Calculated properties

wurtzite CuCl [#186] (uniaxial strain ∥ [1-100]: +0.8%) was studied in PET-OMAD-S+D3(BJ) (machine-learned potential) (remark: without LO-TO splitting), where its top optical phonon equals 293 cm-1. As measured, unstrained CuCl (F-43m) has a highest zone-centre phonon of 173 cm⁻¹ (single crystal, 80 K, Raman).
Within EAM (force field), WAl [#187] (remark: doubtful: it relaxed to a cell whose proportions differ from the given one's by over 8%; without LO-TO splitting) is found to have a top optical phonon of 263 cm-1.
Within PET-MAD-S 1.6 (machine-learned potential), ordered Ge0.2Si0.8C [#156] (remark: without LO-TO splitting) is found to have a top optical phonon of 905 cm-1.
Within PET-OMAD-S (machine-learned potential), Mo6BC3 [#38] (remark: without LO-TO splitting) is found to have a top optical phonon of 575 cm-1.
NbW2Si6 [#21] was studied in PET-MAD-S 1.6 (machine-learned potential) (remark: without LO-TO splitting), where its top optical phonon equals 426 cm-1.
CuZnO2 [#156] was studied in DFT-PBEsol (remark: without LO-TO splitting), where its top optical phonon equals 485 cm-1.
Within GFN1-xTB (tight binding), Si2GeSn [P-4m2] (-1% uniaxial strain along [001]) (remark: without LO-TO splitting) is found to have a top optical phonon of 352 cm-1.
B2NAs [#156] was studied in PET-OMat-S (machine-learned potential) (remark: without LO-TO splitting), where its top optical phonon equals 873 cm-1.
Within DFT (LDA), cubic Ca3NAs (remark: without LO-TO splitting) is found to have a top optical phonon of 389 cm-1.
Within Tersoff (force field), a sheet of BN (uniaxial strain ε_xx = -2.4%, x ∥ shortest lattice vector) (remark: without LO-TO splitting) is found to have a top optical phonon of 1745 cm-1.
α-Si3N4 was studied in DFT-r2SCAN (remark: without LO-TO splitting), where its top optical phonon equals 1037 cm-1. Experimentally, it has a highest zone-centre phonon of 1034 cm⁻¹ (powder, Raman spectroscopy at room temperature).
Within PET-OMat-S (machine-learned potential), ScHg2Se3F [#187] (remark: without LO-TO splitting) is found to have a top optical phonon of 272 cm-1.
Within PBE+D3, AgCuAl2S4 [#82] (remark: without LO-TO splitting) is found to have a top optical phonon of 454 cm-1.
ScSbSTe2 [#160] was studied in PBE+D3(BJ) (remark: without LO-TO splitting), where its top optical phonon equals 257 cm-1.
Within EAM (force field), FeCoPtNi [#47] (remark: without LO-TO splitting) is found to have a top optical phonon of 278 cm-1.
LiFeP [#129] (uniaxial strain ∥ [001]: -3%) was studied in PET-MAD-S 1.6 (machine-learned potential) (remark: without LO-TO splitting), where its top optical phonon equals 428 cm-1.